According to GW (G0W0@PBE), ordered Na₀.₅Li₀.₅S in P3m1 (+1.5% biaxial strain in the (0001) plane) has a calculated bandgap of 2.84 eV. Experimentally, InTe (tetragonal TlSe-type, I4/mcm) at ambient pressure has a band gap of 0.4 eV (77 K, scanning tunnelling spectroscopy). According to vdW-DF-cx, InTe in R3m (at 1.5 GPa) has a calculated minimum direct band gap of 0.303 eV. According to MACE-MPA-0 (machine-learned potential), Cs4BiNbCl12 in P-3m1 has a formation energy from the elements of -1.71 eV atom⁻¹. According to PET-OMat-S (machine-learned potential), CoPt₂RuSi₈ in P2/m has a formation energy from the elements of -0.43 eV atom⁻¹. At the PET-OMat-S (machine-learned potential) level, FePd₂ in P3̄m1 shows a formation energy from the elements of -0.07 eV atom⁻¹. At the MS2 level, MoRhNi2 in P3m1 shows a DOS within ~0.2 eV of EF of 1.295 states/eV per atom and a Fermi-surface average of vF of 2.620 10⁵ m/s. At the PBEsol level, Ge₂MoNbSi₆W₂ in Pm (+1% biaxial strain in the (001) plane) shows a largest W–ligand distance in the first coordination shell of 2.719 angstrom and an out-of-plane strain ε⊥ for the (001) orientation of -0.394 %. At the HSE06 level, Au₆Cs₄S₅ in P31m shows a calculated minimum direct band gap of 3.238 eV. At the r2SCAN level, MnFePt3Ni3 in P-4m2 (-1.5% biaxial strain in the (001) plane) shows a DOS within ~0.2 eV of EF of 0.418 states/eV per atom, a spin polarization P close to the Fermi level of -30.06 %, a maximum atom-resolved spin moment of 3.911 μ_B, an E_strain of 5.558 meV atom⁻¹ and a mean biaxial stress (tension positive) of -4.698 GPa. At the PBE level, KZnP in P63/mmc (-1% biaxial strain in the (0001) plane) (remark: without LO-TO splitting) shows a top zone-centre optical mode of 327 cm^-1. According to LDA, Janus SSeSn has a modulus of rigidity (Hill average) of 23.32 GPa, an aggregate Young's modulus Y (VRH) of 59.12 GPa, a C11 of 121.3 GPa, a C12 of 34.72 GPa and a C13 of 23.92 GPa. According to PBE, Ca₂O₆PbTi in P4/mmm (remark: without LO-TO splitting) has a top zone-centre optical mode of 777 cm^-1.